First-principles data

When K3Nb2S11 (C2/c) is measured, the volume is 26.06 Å³/atom (diffraction).
Task: estimate the DFT (PBEsol) result for monoclinic K3Nb2S11 [C2/c].
Answer: volume 26 Å³/atom

Experimentally, TaS2 (Fmm2) at ambient pressure has a volume of 35.06 Å³/atom (diffraction).
Task: estimate the r2SCAN+D3(BJ) result for rhombohedral TaS2 [R3m] (at 6 GPa).
Answer: volume 18 Å³/atom

Q: What does DFT (PBEsol) give for VPd2Au [P4/mmm]?
A: The volume is 15 Å³/atom.

Task: estimate the DFT (PBEsol) result for rhombohedral Ca3SeO6 [R-3].
Answer: volume 12 Å³/atom

When C4O2S4 (P21/c) at ambient pressure is measured, the volume is 17.27 Å³/atom (293 K, diffraction).
Task: estimate the r2SCAN+D3(BJ)-ATM result for monoclinic C4O2S4 [P21/c] (at 1.5 GPa).
Answer: volume 15 Å³/atom

Task: estimate the SevenNet-l3i5 (machine-learned potential) result for rhombohedral Hf8SiC3 [R-3m].
Answer: volume 18 Å³/atom

Task: estimate the DFT (r2SCAN) result for stannite Cu2ZnSiTe4 (+3% equibiaxial strain in (110)).
Answer: volume 28 Å³/atom

Task: estimate the r2SCAN+D3(BJ) result for monoclinic BiSeCl [P21/m].
Answer: volume 30 Å³/atom